| Crystal | Space group | Case | Functional | Volume [Å3/atom] | experimental value |
|---|---|---|---|---|---|
| Hf2GeSiO8 | #82 | +3% [100] uniaxial strain | PBEsol | 10.1 | - |
| In2Al5P7 | #160 | - | PBE | 22.7 | - |
| ScGaAlN3 | #156 | - | PBE | 12.3 | - |
| zirconium(IV) selenide | #164 | - | LDA | 23.3 | - |
| NiAg | Pm-3m | - | SevenNet-l3i5 (machine-learned potential) | 14.6 | - |
| W3MoSe8 | #187 | - | GFN1-xTB (tight binding) | 19.0 | - |
| dilithium oxide | #225 | - | MACE-MPA-0 (machine-learned potential) | 8.4 | volume 8.23 Å³/atom (diffraction) |
| CsScBr2Cl | #123 | +2.25% (110) biaxial strain | RPBE | 34.8 | - |
| ZrTi3N4 | #65 | -1.6% (001) biaxial strain | GFN1-xTB (tight binding) | 9.2 | - |
| Zr3GeO8 | #121 | +0.5% [100] uniaxial strain | SevenNet-l3i5+D3(BJ) (machine-learned potential) | 11.2 | unstrained Zr3GeO8 (I-42m): volume 10.91 Å³/atom (diffraction) |
| CuAu-I-type Ga2SbAs | - | -0.5% (001) biaxial strain | RPBE+SOC | 27.5 | - |
| InBNP | #187 | - | PBE+D2 | 16.4 | - |
| TiPS3 | C2/m | - | rev-vdW-DF2 | 19.0 | - |
| Sr2TiSnO6 | #123 | - | rigid-ion Morse (force field) | 12.8 | - |
| Mg6ZnO7 | #166 | -0.8% [0001] uniaxial strain | PBE | 9.6 | - |
| cubic Laves phase ScCo2 | - | - | PBEsol | 13.0 | volume 13.63 Å³/atom (diffraction) |